Computed values

SrAu5 (P6/mmm)
functional: PBEsol
energy of formation: -0.4 eV per atom

tetragonal Ta2Zr2GeSi (P4mm)
functional: optB88-vdW
calculated band gap: 0.0 eV

orthorhombic SnGe (Pmna)
functional: PBEsol
lowest optical phonon at the zone centre (negative if imaginary): 33.11 cm⁻¹

CoGe (P6/mmm)
functional: r²SCAN
volume: 13 Å³ per atom

CsCl-type CoZr
functional: HSE06
remark: not the ground state
energy of formation: -0.5 eV per atom
measured: formation enthalpy -71.6 kJ/mol (298 K, direct synthesis calorimetry)

monoclinic Ga4NP2As (Pm)
functional: PET-MAD-S 1.6 (machine-learned potential)
lowest optical phonon at the zone centre (negative if imaginary): 75.74 cm⁻¹

hexagonal La3AuAl3Si2 (P-62m)
functional: PBEsol
remark: without LO-TO splitting
top optical phonon: 293 cm⁻¹

rhombohedral Sc2PbS4 (R-3m)
functional: rVV10
remark: without LO-TO splitting
top optical phonon: 309 cm⁻¹

trigonal CaInAlF6 (P312)
functional: LDA
energy of formation: -3.4 eV per atom

orthorhombic Ba2AlAu (Amm2)
functional: LDA
density of states within about 0.2 eV of the Fermi level: 0.750 states/eV per atom
mean Fermi velocity: 3.083 10⁵ m/s

monoclinic MgCdHg2Te4 (Pm)
functional: PBEsol+D3(BJ)
volume: 33 Å³ per atom

rhombohedral CsK2Au3Bi2 (R-3m)
functional: PET-OMAD-S (machine-learned potential)
volume: 31 Å³ per atom

monoclinic CaO2 (C2/c), under biaxial strain of -3% in the (001) plane
functional: LDA
calculated smallest direct gap: 2.833 eV

tetragonal CrPt2Ni (P4/mmm)
functional: SevenNet-l3i5 (machine-learned potential)
volume: 14 Å³ per atom

tetragonal InGaAsSb (P4mm), +1.5% equibiaxial strain in (001), other strain components zero
functional: optPBE-vdW
density of states within about 0.2 eV of the Fermi level: 0.393 states/eV per atom
mean Fermi velocity: 7.424 10⁵ m/s
energy relative to the unstrained cell: 3.091 meV/atom
mean in-plane stress, positive in tension: 1.200 GPa

tetragonal B2AsN (P-4m2)
functional: PET-OMat-S (machine-learned potential)
volume: 10 Å³ per atom

Ba2RuAgC (P4/mmm)
functional: HSE06
calculated band gap: 0.0 eV

CuPt-ordered InAlP2, +2% [0001] uniaxial strain
functional: HSE06
calculated band gap: 1.9 eV
measured: Al0.5In0.5P (alloy, F-43m): smallest direct gap 2.61 eV (film, 6e+17 carriers per cm³, p-type cladding layer in laser structure, photoreflectance)

Nb5Cu (Cmmm), on the lattice of V5Cu
functional: PET-OMat-S (machine-learned potential)
remark: without LO-TO splitting
top optical phonon: 357 cm⁻¹

cubic Ta3Pd (Pm-3n)
functional: rev-vdW-DF2
density of states within about 0.2 eV of the Fermi level: 1.064 states/eV per atom

MgCdO2 (I-42d)
functional: TASK
mean electron mass: 0.34 electron masses

monoclinic Sn2PbSi (C2), same cell size and shape as Sn2GeSi
functional: MS0
calculated band gap: 0.0 eV

AuCu4In (P3m1)
functional: PET-OMAD-S (machine-learned potential)
volume: 14 Å³ per atom

orthorhombic LaPd2Al (Pmmn)
functional: HSE06
remark: doubtful: it includes the strain energy of another functional's geometry
energy of formation: -1.0 eV per atom